{"compound": "BaMnPF", "space_group": "P4/nmm, No. 129", "method": "DFT-r2SCAN", "calculated band gap [eV]": 1.23}
{"compound": "SrNd2Se4", "space_group": "I-42d, No. 122", "method": "DFT-HSE06", "remark": "4f levels left out", "calculated band gap [eV]": 2.51}
{"compound": "Tl3VSe4", "space_group": "I-43m", "system": "start: r²SCAN", "method": "GW (G0W0@r2SCAN)", "calculated band gap [eV]": 2.51}
{"compound": "KAs", "space_group": "P212121, No. 19", "method": "DFT-HSE06", "calculated band gap [eV]": 1.33}
{"compound": "KRh2P2", "space_group": "I4/mmm", "method": "DFT-r2SCAN", "calculated band gap [eV]": 0.00}
{"compound": "RbK4Cl5", "space_group": "Pmmn, No. 59", "method": "r2SCAN+rVV10", "calculated band gap [eV]": 4.72}
{"compound": "Sn2Ge5Te2I10", "space_group": "P-3m1", "method": "DFT-HSE06", "calculated band gap [eV]": 0.72}
{"compound": "Ni2As", "space_group": "Cmc21, No. 36", "method": "DFT-r2SCAN", "calculated band gap [eV]": 0.00}
{"compound": "LiScCuGa", "space_group": "F-43m, No. 216", "method": "HSE06 with spin-orbit coupling", "calculated band gap [eV]": 0.20}
{"compound": "(H3O)UO2(PO4)·3H2O", "space_group": "P21", "method": "r2SCAN+rVV10", "calculated band gap [eV]": 2.91}
{"compound": "Y5ScO9", "space_group": "Cm, No. 8", "method": "DFT-HSE06", "calculated band gap [eV]": 5.49}
{"compound": "Ra2BiCuSe4", "space_group": "Cmc21, No. 36", "method": "DFT-HSE06", "calculated band gap [eV]": 1.94}
{"compound": "Heusler Rh2CuSn", "method": "DFT-r2SCAN", "calculated band gap [eV]": 0.00}
{"compound": "Sc2BrCl2", "space_group": "C2/m", "method": "HSEsol", "calculated band gap [eV]": 1.05}
{"compound": "KNaAl2S4", "space_group": "I-4, No. 82", "method": "DFT-HSE06", "calculated band gap [eV]": 4.57}
{"compound": "Na3FeV2O8", "space_group": "P-3", "method": "DFT-r2SCAN", "calculated band gap [eV]": 2.06}
{"compound": "NaSiH3", "space_group": "Pnma", "method": "DFT-HSE06", "calculated band gap [eV]": 2.56}
{"compound": "RbNa2BP2", "space_group": "I4/mmm", "method": "DFT-HSE06", "calculated band gap [eV]": 2.60}
{"compound": "Tl2Ag2HfSe4", "space_group": "P42/mcm, No. 132", "method": "DFT-HSE06", "calculated band gap [eV]": 1.96}
{"compound": "Lu3Ni2TaO9", "space_group": "P212121, No. 19", "method": "r2SCAN+U", "calculated band gap [eV]": 3.37}
{"compound": "Rb3MnBr5", "space_group": "I4/mcm, No. 140", "method": "r2SCAN+U+rVV10", "calculated band gap [eV]": 4.24}
{"compound": "PbMgSc2O5", "space_group": "Cmcm, No. 63", "method": "DFT-HSE06", "calculated band gap [eV]": 4.05}
{"compound": "LuYAg2Se4", "space_group": "R-3m, No. 166", "method": "DFT-HSE06", "calculated band gap [eV]": 2.38}
{"compound": "KCoF4", "space_group": "Cm, No. 8", "method": "DFT-r2SCAN", "calculated band gap [eV]": 0.22}
{"compound": "rhombohedral perovskite RbGeI3", "method": "DFT-HSE06", "calculated band gap [eV]": 1.00}
{"compound": "RbLaSe2", "space_group": "R-3m, No. 166", "method": "DFT-HSE06", "calculated band gap [eV]": 3.00}
{"compound": "K3BSe3", "space_group": "R3m, No. 160", "method": "DFT-HSE06", "calculated band gap [eV]": 2.80}
{"compound": "Li2ClF", "space_group": "R-3m, No. 166", "method": "DFT-r2SCAN", "calculated band gap [eV]": 5.57}
{"compound": "PI4Cl3", "space_group": "P-1, No. 2", "method": "r2SCAN+D4", "calculated band gap [eV]": 1.44}
{"compound": "defect chalcopyrite CdGa2Se4", "space_group": "I-4, No. 82", "method": "HSEsol", "calculated band gap [eV]": 2.37, "experiment": "band gap = 2.43 eV"}
{"compound": "CsSrSb", "space_group": "P4/nmm", "method": "DFT-HSE06", "calculated band gap [eV]": 1.88}
{"compound": "ThSnOS2", "space_group": "P4/nmm", "method": "DFT-HSE06", "calculated band gap [eV]": 1.43}